Within PBEsol, the (001) face of rutile HfO2 (4.8-Å-thick slab) is found to have a calculated lowest direct bandgap of 2.570 eV. Measurements on bulk HfO2 (phase not stated) find a smallest direct gap of 5.9 eV. Within MS2, the (010) face of ordered Ga0.75Al0.25P0.5As0.5 (Cm, no. 8) (4.0-Å-thick slab) is found to have a calculated lowest direct bandgap of 2.273 eV. Within HSE06@PBE, the (100) surface of HfSnO4 (Cmmm) (16.9 Å film) is found to have a calculated lowest direct bandgap of 3.214 eV. The (010) face of GaAl2P2As (Imm2, no. 44) (5.9-Å-thick slab) was studied in HSE06@PBE, where its calculated lowest direct bandgap equals 1.461 eV. The (111) face of Na2PtH6 (sodium platinum hydride) (Fm-3m, no. 225) (12.5-Å-thick slab) was studied in PBEsol, where its calculated lowest direct bandgap equals 3.737 eV. Within PBE, the (110) face of rutile TiO2 (6.4-Å-thick slab) is found to have a calculated lowest direct bandgap of 2.473 eV. Experiment gives bulk TiO2 (rutile, P42/mnm) a smallest direct gap of 3.2 eV. MgCrO4 (I41/amd) was studied in LAK, where its calculated lowest direct bandgap equals 2.185 eV. Within GLLB-SC, the (100) face of GeHfO4 (Cmmm, no. 65) (13.1-Å-thick slab) is found to have a calculated lowest direct bandgap of 3.083 eV. A sheet of SnGeSSe3 (Pm) (2 layers) was studied in rev-vdW-DF2 (remark: doubtful: the gap is so narrow that the bands may be crossed or inverted), where its calculated lowest direct bandgap equals 0.282 eV. Within HSEsol, a (110)-oriented slab of InAs (indium arsenide) (thickness ≈ 9 Å) is found to have a calculated lowest direct bandgap of 1.481 eV. Within HSE06@PBE, ordered Mg0.5Cd0.5S (R-3m, no. 166) is found to have a calculated lowest direct bandgap of 2.572 eV. Within HSE06, the (0001) face of hexagonal BiNa3 (P63/mmc, no. 194) (4.8-Å-thick slab) is found to have a calculated lowest direct bandgap of 0.581 eV. When BiNa3 (bilayer (two triple layers), (001) oriented, P63/mmc) is measured, the band gap is 0.41 eV (few layers, film, 2 layers, 5 K, scanning tunnelling spectroscopy). Within HSE06@PBE, the (010) face of InGaS3 (indium gallium sulfide) (Cm, no. 8) (7.7-Å-thick slab) is found to have a calculated lowest direct bandgap of 2.940 eV. Experimentally, bulk InGaS3 (P61) has a band gap of 2.73 eV (imaging spectroscopic ellipsometry). Within LDA, a sheet of 3R-MoTe2 (R3m) (1 layer) is found to have a calculated lowest direct bandgap of 1.085 eV. Experiment gives bulk MoTe2 (P63/mmc) a smallest direct gap of 1.06 eV (spectroscopic ellipsometry). SnO (tin oxide) (Pmn21, no. 31) was studied in PBE0@PBE, where its calculated lowest direct bandgap equals 3.212 eV. As measured, SnO (P4/nmm) has a smallest direct gap of 2.5 eV. BAl2As2Sb (Imm2, no. 44) was studied in HSE06@PBE, where its calculated lowest direct bandgap equals 2.084 eV. A sheet of LiOH (P4/nmm) (4 layers) was studied in HSE06+D4, where its calculated lowest direct bandgap equals 5.328 eV. The (110) face of HfNF (F-43m, no. 216) (16.3-Å-thick slab) was studied in HSE06@PBE, where its calculated lowest direct bandgap equals 4.611 eV. Within GLLB-SC, a two-dimensional crystal of ordered GeS0.25Se0.25Te0.5 (Pm, no. 6) (1L) is found to have a calculated lowest direct bandgap of 1.329 eV. The (11-20) face of AlYO3 (aluminum yttrium oxide) (P3m1, no. 156) (8.3-Å-thick slab) was studied in HSE06@PBE, where its calculated lowest direct bandgap equals 4.425 eV. Within PBE, the (100) face of Na2TeO3 (Pma2, no. 28) (21.2-Å-thick slab) is found to have a calculated lowest direct bandgap of 3.151 eV. Within rSCAN, alpha-GeSe is found to have a calculated lowest direct bandgap of 1.082 eV. Measurements on it find a smallest direct gap of 1.15 eV (single crystal, room-temperature absorption). HP3-SiS2 was studied in PBEsol+D3(BJ), where its calculated lowest direct bandgap equals 3.201 eV. A sheet of InGa2AlS6 (Cm) (2 layers) was studied in HSE06@PBE (remark: doubtful: the k-points may have missed a band edge, or a crossing of bands), where its calculated lowest direct bandgap equals 1.924 eV.